DFT results

Within r2SCAN+rVV10, NbVSi4 (F222) (at 2.5 GPa) is found to have a D(E) averaged from about 0.2 eV below to about 0.2 eV above EF of 0.363 states/eV per atom. Experiment gives Cu (Fm-3m) a shear modulus of 45.5 GPa (polycrystal, 291 K, worked, oscillation method), a Young's modulus of 120 GPa (hard drawn), a C11 of 168 GPa (fcc, single crystal) and a C12 of 121.4 GPa (single crystal, 300 K). Within DFT-PBE, Cu is found to have a D(E) averaged from about 0.2 eV below to about 0.2 eV above EF of 0.304 states/eV per atom, a ⟨vF⟩ of 10.89 10⁵ m/s, a Voigt–Reuss–Hill shear modulus of 50.89 GPa, a polycrystalline Young's modulus (Hill) of 136.1 GPa, an elastic constant C11 of 174.6 GPa and an elastic constant C12 of 122.2 GPa. Within SevenNet-l3i5 (machine-learned potential), tetragonal Eu3In2O5F2 (I4/mmm, no. 139) is found to have an elastic constant C44 of 27.75 GPa, a Poisson's ratio (Voigt–Reuss–Hill average) of 0.357, a vL (polycrystal) of 4.653 km s⁻¹, a transverse wave speed cT in a polycrystalline solid of 2.197 km s⁻¹ and a Debye temperature ΘD from the average sound velocity of 292.6 K. Within PET-OMat-S+D3(BJ) (machine-learned potential), cubic AlN (F-43m, no. 216) is found to have a ΔE relative to the WZ phase of 21.76 meV atom⁻¹. B2 PdAl (Pm-3m) (+1% biaxial strain in the (110) plane, other dimensions held) was studied in MACE-MPA-0 (machine-learned potential) (remark: without LO-TO splitting), where its highest-frequency Γ mode without LO–TO splitting equals 201 1/cm. Within PBE+D3(BJ), GeC (R-3m) is found to have a directionally averaged hole effective mass (harmonic mean) of 0.762 m0. Within DFT-PBE, monoclinic BiSbTe3 (Cc, no. 9) (remark: doubtful: the gap is so narrow that the bands may be inverted) is found to have an electron band mass of 0.32 m0. Within rev-vdW-DF2, orthorhombic Ti2SiGe (Pmmm, no. 47) (+1% biaxial strain parallel to (001)) is found to have a D(E) averaged from about 0.2 eV below to about 0.2 eV above EF of 0.589 states/eV per atom, a strain energy of 1.464 meV atom⁻¹ and a direction-averaged in-plane stress σip (positive for tension) of 1.478 GPa.